We ran r2SCAN on copper(II) tantalate [#60] and found that its maximum magnetic moment on an individual atom is 0.70 μB, its μ_0M is 0.00 T and its energy of the lowest non-ferromagnetic order relative to the ferromagnetic state is -7 meV per magnetic atom.

We ran r2SCAN on a (112)-oriented surface of Sc₃Al₈Ge [#47] and found that its specific surface energy is 1.22 J m-2.

We ran r2SCAN on strontium metavanadate [#12] and found that its theoretical direct gap E_g^dir is 2.96 eV.

When delafossite CuInO2 [R-3m] (temperature: 300, grain: 50) is calculated with Boltzmann equation in the hybrid HSE06, the mean phonon thermal conductivity at 300 K from Boltzmann transport with the HSE06 hybrid functional is 31.95 W m-1 K-1, the lowest directional lattice thermal conductivity at 300 K from the Boltzmann transport equation with HSE06 is 26.91 W m-1 K-1, the highest-to-lowest directional ratio of lattice thermal conductivity κ_l at 300 K obtained by solving the BTE with HSE06 is 1.56, the avg. phonon linewidth/frequency (300 K, BTE, HSE06) is 1.14 %, the κ_C/(κ_P + κ_C) at 300 K (phonon BTE, HSE06) is 0.32 % and the κ_l,avg (HSE06, T = 300 K, grain size 50 nm) is 10.3 W m-1 K-1.

We ran Boltzmann equation in r2SCAN on ZrWRe₂N₆ [#40] and found that its off-diagonal fraction κ_OD/κ_L at 300 K (BTE, r2SCAN) is 0.35 % and its average relative linewidth ⟨Γ/ω⟩ at 300 K from the r2SCAN phonon Boltzmann equation is 0.26 %.

When a (100)-oriented surface of Sc₂TiO₅ [#63] is calculated with r2SCAN, the specific surface energy is 0.96 J m-2.

When NiZnAl₄ [#124] is calculated with r2SCAN, the magnetic moment per atom is 0.00 μB per atom.

When tungsten trioxide [#173] is calculated with HSE06, the theoretical band gap E_g is 3.35 eV. In the lab, WO3 (P21/c) shows a band gap of 2.7 eV.

We ran r2SCAN, for the best-conducting or the mean polarisation on nickel trialuminide [#62] (remark: above a zero of ε1 at 1.12 eV that is too damped to count) and found that its energy of the first plasmon for the polarisation of highest conductivity or averaged over polarisations is 17.53 eV.

We ran HSE06 on BaMg₄SnSb₂ [#166] and found that its magnetic moment per atom is 0.00 μB per atom.

We ran r2SCAN on chalcopyrite BeSiP₂ and found that its orientationally averaged coefficient of linear thermal expansion α_L at 300 K from fully quasiharmonic r²SCAN calculations is 4.5 10⁻⁶/K, its degree of cancellation of the positive thermal expansivity contribution by negative-γ phonon modes at T = 300 K (r2SCAN meta-GGA) is 4 %, its minimum principal CTE α_min at 300 K (r2SCAN) is 4.0 10⁻⁶/K and its largest principal thermal expansion coefficient at 300 K calculated with r2SCAN is 4.7 10⁻⁶/K.

When LaBiOSe2 [P4/nmm] is calculated with r2SCAN+rVV10, the κ_ph,a (300 K, r2SCAN BTE) is 3.83 W m-1 K-1, the κ_L along b at 300 K (r2SCAN, phonon BTE) is 3.83 W m-1 K-1, the lattice thermal conductivity κ_L in the c direction at 300 K from the phonon BTE with the r2SCAN functional is 0.64 W m-1 K-1, the phonon mean free path at which the normalized cumulative κ_L reaches 0.5 (BTE with r2SCAN, T = 300 K) is 6.9 nm, the average lattice thermal conductivity κ_L at 300 K without isotope scattering (Boltzmann transport equation, r2SCAN) is 2.79 W m-1 K-1 and the 4ph scattering rate Γ_4ph normalised by the total rate for heat-carrying modes at 300 K (BTE with r2SCAN force constants) is 9.2 %.

When cesium metagermanate [#63] is calculated with r2SCAN0, the V/N is 22.0 Å³/atom. Experimentally, Cs2GeO3 (P21/c) has a volume of 22.51 Å³/atom (diffraction).

When a (20-21)-oriented surface of AcIn₃ [#194] is calculated with r2SCAN+rVV10, the specific surface energy is 0.91 J m-2.

We ran rev-vdW-DF2 on vacancy-ordered double perovskite cesium tellurium chloride and found that its ΔE_f is -1.51 eV atom⁻¹.

When Cs2CaO2 [Pna21] is calculated with r2SCAN, the magnetic moment per atom is 0.00 μB per atom.

When Ba₂Ni₂Ag [#164] is calculated with r2SCAN, the bulk modulus K is 26 GPa.

When MgCdSi2P4 [Pc] is calculated with HSEsol, the theoretical band gap E_g is 2.41 eV.

We ran r2SCAN's bands with HSE06's correction to the gap (with spin-orbit coupling) on KInSb₃P [#62] (temperature: 300, doping: 19) and found that its theoretical band gap with SOC (negative for band overlap) is 0.88 eV.

We ran r2SCAN on a (001)-oriented surface of LaAg₈Al₄ [#139] and found that its specific surface energy is 1.16 J m-2.

When CsClF₂ [#166] (wavelength: 193) is calculated with HSE06 with independent particles, the electronic dielectric constant ε_∞ (HSE06, IPA) is 2.68 and the V_d (HSE06 bands) is 43.5.

When CdZnSb₂ [#14] (temperature: 600, bands: hse06, carriers: electrons, doping: 19) is calculated with perturbation theory (r2SCAN), the high-frequency dielectric constant used as input to AMSET is 21.7.

We ran r2SCAN+rVV10 on BaPt₄Si₆P₆ [#148] and found that its V/N is 16.7 Å³/atom.

We ran HSE06 on Ga₃OCl₅ [#2] and found that its theoretical band gap E_g is 4.76 eV.